BaPb2F6 [Immm] by DD-r2SCANH -> calculated min. direct gap 8.119 eV
C1 Si1 [No. 44], -1.5% biaxial strain parallel to (001) by PET-OMat-S+D3(BJ) (machine-learned potential) -> volume per atom 10.9 Å3/atom [experiment: unstrained C1 Si1 (R3m): volume 10.36 Å³/atom (diffraction)]
Cd5 S1 Se5 Zn1 [No. 146], -0.5% biaxial strain parallel to (0001) by r²SCAN -> lowest ω_opt(Γ) (< 0 if imaginary) 36.45 1/cm
ruthenium oxide RuO2 [No. 136], -1.5% biaxial strain parallel to (001) by HSE -> volume per atom 10.0 Å3/atom [experiment: unstrained RuO2 (P42/mnm): volume 10.45 Å³/atom (diffraction)]